Co4Ta2O9 (P-3c1): calculated and measured properties

Lattice constant c: calculated: PBE+U 14.26 Å | expt.: 14.13 Å (trigonal buckled honeycomb, single crystal X-ray diffraction); 14.149 Å (powder, 295 K, X-ray diffraction); 14.174 Å (Nb2Mn4O9 type)
Bulk modulus: calculated: r2SCAN+U+rVV10 185 GPa; r2SCAN+U 179 GPa; r2SCAN meta-GGA 182 GPa | expt.: 170.6 GPa (equation-of-state fit to high-pressure cell volumes)
Lattice constant a: calculated: PBE+U 5.212 Å | expt.: 5.172 Å (powder, 295 K, X-ray diffraction); 5.17 Å (trigonal buckled honeycomb, single crystal X-ray diffraction)
Highest zone-center phonon (calculated without LO-TO splitting): calculated: r2SCAN+U 798 cm⁻¹ | expt.: 799 cm⁻¹ (polycrystal, 295 K, Raman)